Simulation summary

CdCa4O5 (space group #71) / DFT-PBEsol / average volume per atom 13 Å³/atom
ordered Ta2.5Nb0.5B2 (space group #83) / PET-OMat-S (machine-learned potential) / average volume per atom 13 Å³/atom
ZnMgSi2N4 (space group #7) / MACE-MPA-0 (machine-learned potential) / average volume per atom 11 Å³/atom
ZnCd3S3Se (space group Cm) / PET-OMAD-S (machine-learned potential) / average volume per atom 24 Å³/atom
Ti2ZrSr3O9 (space group #65) / DFT (r2SCAN) / average volume per atom 13 Å³/atom
Au3CuSn4 (space group #164) / DFT-PBE / average volume per atom 23 Å³/atom
PdTe2 (space group #205) / DFT (r2SCAN) / average volume per atom 25 Å³/atom; vs measured: PdTe2 (P-3m1): volume = 23.90 Å³/atom (113 K, diffraction)
Co4Fe4VMn3Si4 (space group #215) / DFT-PBE / average volume per atom 11 Å³/atom